How well do first-principles methods describe LaScSi (I4/mmm)?

Lattice constant c. Calculations give 15.93 Å with DFT (PBEsol), 16.14 Å with r2SCAN meta-GGA and 16.11 Å with DFT (PBE). In the lab it is 16.051 Å (300 K, neutron powder diffraction).